First-principles data

Fe3Co2Pt (Cmmm) | PBE | volume per atom: 12.4 Å^3/atom
Ni3Cu3Al2 (Pmm2) | PBEsol | volume per atom: 11.4 Å^3/atom
orthorhombic Co₃Pt₂Cu₃Al₈ (Pmm2, no. 25), +1.2% (001) biaxial strain | SevenNet-0 (machine-learned potential) | volume per atom: 13.1 Å^3/atom
MgHgZn3S5 (R3m) | PBEsol | volume per atom: 21.1 Å^3/atom
Y2ScAlN4 (R-3m) | revPBE | volume per atom: 12.5 Å^3/atom
hexagonal LiAgF₂ (P6₃/mmc, no. 194) | PBEsol | volume per atom: 10.7 Å^3/atom
Si2CGe (P3m1) | PBEsol | volume per atom: 15.0 Å^3/atom
orthorhombic ZnGeN₂ | PBE | volume per atom: 11.8 Å^3/atom; vs lab value: volume 11.40 Å³/atom (diffraction)